Computed values

| crystal | space group | system | functional | remark | highest phonon wavenumber at q = 0 (without LO–TO splitting) [cm^-1] | measured |
|---|---|---|---|---|---|---|
| CoNi2Cu2 | R3m, no. 160 | - | SevenNet-l3i5 (machine-learned potential) | without LO-TO splitting | 312 | - |
| In2PAs | R3m, no. 160 | - | GFN1-xTB (tight binding) | without LO-TO splitting | 326 | - |
| CsCl-type RuSi | Pm-3m, no. 221 | - | PBE | without LO-TO splitting | 219 | - |
| HfPtSi | F-43m, no. 216 | - | r²SCAN | without LO-TO splitting | 260 | - |
| HfZr3O8 | C222 | +3% biaxial strain in the (100) plane, other dimensions held | LDA | without LO-TO splitting | 740 | - |
| antifluorite Li2S | Fm-3m | -2% biaxial strain in the (001) plane | AM05 | without LO-TO splitting | 400 | unstrained Li2S (Fm-3m): highest zone-centre phonon = 373 cm⁻¹ (powder, Raman spectroscopy) |
| VW2N3 | P-6m2, no. 187 | - | SevenNet-0 (machine-learned potential) | without LO-TO splitting | 575 | - |
| Sn2HfSiO8 | Cmm2, no. 35 | - | SevenNet-0 (machine-learned potential) | without LO-TO splitting | 790 | - |